Calculated properties

[r²SCAN] Ca3WN3 (P63/m) (remark: without LO-TO splitting): highest Γ-point phonon frequency = 858 cm-1
[HSE06] CaP4 (P21/c), (010) surface, 12.9 Å film: E_surf = 0.83 J/m2
[SCAN+rVV10] chalcopyrite MgSiAs2 (I-42d), Rh substituting for Mg, 1 in 16 (remark: doubtful: it includes the strain energy of another functional's geometry): ΔE_sub = 2.19 eV
[PET-OMat-S (machine-learned potential)] Ba₃Hf₃As₅P (Cm, no. 8): Voigt–Reuss–Hill shear modulus = 38.63 GPa, E_Hill = 96.99 GPa, highest zone-center phonon frequency of the computed cell = 253.0 cm-1, mixing energy relative to BaHfAs₂ and BaHfP₂ in the R3̄m structure = 1.095 meV atom⁻¹, Poisson's ratio (Hill) = 0.255, isotropic aggregate VP = 4.086 km s⁻¹
[r²SCAN] Fe₃Al₂Si₃ (P1̄, no. 2), W_{Al} center (15-fold site), 1 in every 8 substituted: a = 4.560 angstrom, lattice parameter b = 6.302 angstrom, c lattice constant = 7.421 angstrom, mean dopant–neighbour distance over the 15 closest atoms = 2.775 angstrom, volumetric strain based on volume per atom = 0.874 %
[PBEsol] L21 TiCo₂Sn: electronic DOS in a window of about ±0.4 eV centered on the Fermi energy = 0.573 states/eV per atom, spin polarization P close to the Fermi level = -2.98 %, largest on-site spin moment = 1.011 μB [experimental value: ordered moment 1.03 μB (for Co, Moment per Co)]
[EV93] Ga₈TeSe₅S₂ (P3m1, no. 156), neutral Seᵢ center, cell size N_atoms = 48: calculated max. energy gap near EF = 0.980 eV, calculated gap between the highest occupied and lowest unoccupied levels = 0.980 eV
[PBEsol] Sr₅CaO₆ (C2/m, no. 12): volume per atom = 16.4 Å³/atom
[SevenNet-l3i5+D3(BJ) (machine-learned potential)] MgScTaO₅ (Amm2, no. 38), F_{O} center (site 2 of 6), 1 in every 30 substituted: ΔE_sub = 0.80 eV
[PBEsol] Ti5Si3 (P63/mcm), Nb substituting for Ti (8-fold site), 1 in 30: electronic DOS in a window of about ±0.4 eV centered on the Fermi energy = 0.689 states/eV per atom
[PBEsol] (100)-oriented Ta₃V₂C₅ surface (C2/m, no. 12), 4.4 Å thick: work function = 4.33 eV
[r²SCAN] (010)-oriented Pd₃Te₂ surface (Ibam, no. 72), 5.5 Å thick: calculated VBM–CBM gap = 0.00 eV
[HSE06] (112̄0)-oriented Pb₃Sn₂S₂Se₃ surface (R3m, no. 160), 6.3 Å thick (remark: doubtful: the cells may differ in a second way, such as a distortion that only some of them made, so their differences needn't come from the stated change): E_surf = 0.37 J/m2
[r²SCAN+rVV10] TaMo₅Mn₂Ru₄ (I4mm, no. 107) (remark: doubtful: it includes the strain energy of another functional's geometry): formation energy = 0.15 eV per atom
[r²SCAN+SOC] (100)-oriented Fr₂NbSeBr₅ surface (I4mm, no. 107), 15.1 Å thick (remark: doubtful: it includes the strain energy of another functional's geometry): E_surf = 0.10 J/m2
[PET-OMat-S (machine-learned potential)] Sc2IrNi2Pt (C2/m): Debye temperature (elastic) = 346.6 K
[PBEsol] Fe₃AuN (Pm3̄m, no. 221): calculated VBM–CBM gap = 0.00 eV
[r²SCAN+SOC] Sc₆RhAs₂ (P31m, no. 157), Ti_{Sc} center (12-fold site), 1 in every 18 substituted: electronic DOS in a window of about ±0.4 eV centered on the Fermi energy = 1.020 states/eV per atom
[r²SCAN] TaNi₂Te₃, Pd_{Ni} center (9-fold site) in a sheet, 1 in every 12 substituted: ΔE_sub = 0.14 eV
[HSE06] PtN2 (Pa-3), Ta substituting for Pt, 1 in 8 (remark: doubtful): calculated max. energy gap near EF = 0.437 eV
[PBEsol] Li₂MnF₅ (C2/c, no. 15): a = 10.00 angstrom, lattice parameter b = 4.947 angstrom, c lattice constant = 7.408 angstrom [experimental value: a = 10.016, b = 4.948, c = 7.408 Å (on the paper's own axes)]
[r²SCAN] TaRuRhGa (I4̄m2, no. 119), Ge_{Ga} center, 1 in every 8 substituted: electronic DOS in a window of about ±0.4 eV centered on the Fermi energy = 0.299 states/eV per atom
[HSE06+D3] LiYI₄ (P2/m, no. 10): a = 7.518 angstrom, lattice parameter b = 4.325 angstrom, c lattice constant = 7.423 angstrom, D_calc = 4.359 g/cm³, average nearest-neighbour interatomic distance = 2.999 angstrom, average distance from I to its 3 nearest neighbors = 3.018 angstrom
[r²SCAN] MgAl₂O₄ (magnesium aluminum oxide) (I4₁/amd, no. 141), As_{Mg} center, 1 in every 4 substituted: total spin magnetic moment of the cell = 0.999 μB, largest on-site spin moment = 0.411 μB
[HSE06] Ti₇VSi₈ (Pmmm, no. 47), As_{Si} center (next to 4 Si, 7 Ti and 1 V), 1 in every 16 substituted: electronic DOS in a window of about ±0.4 eV centered on the Fermi energy = 0.447 states/eV per atom
[PBEsol] LiGaS₂ (lithium gallium sulfide) (I4̄2d, no. 122): volume per atom = 20.1 Å³/atom [experimental value: LiGaS2 (Pna21): volume 19.90 Å³/atom (diffraction)]
[BLYP] MgHf₂Zr (P4mm, no. 99), In_{Mg} center, 1 in every 9 substituted: electronic DOS in a window of about ±0.4 eV centered on the Fermi energy = 0.944 states/eV per atom
[HISS+SOC] TaNbSi (Fmmm, no. 69): electronic DOS in a window of about ±0.2 eV centered on the Fermi energy = 0.305 states/eV per atom
[HISS] (110)-oriented Pb₂CdSeTe₂ surface (C2/m, no. 12), 12.5 Å thick: IP = 5.30 eV
[PBEsol] Zr2RuRh (Amm2): electronic DOS in a window of about ±0.4 eV centered on the Fermi energy = 0.515 states/eV per atom, Voigt–Reuss–Hill shear modulus = 58.93 GPa, E_Hill = 159.7 GPa, highest zone-center phonon frequency of the computed cell = 239.8 cm-1, Poisson's ratio (Hill) = 0.355, isotropic aggregate VP = 5.332 km s⁻¹
[PBEsol] (112̄0)-oriented Zr₂TiNbN₄ surface (P6̄m2, no. 187), 4.6 Å thick: work function = 3.62 eV
[r²SCAN] cubic CaSiO3 perovskite (Pm-3m), Ta substituting for Ca, 1 in 8: a = 3.576 angstrom, volumetric strain based on volume per atom = 0.469 %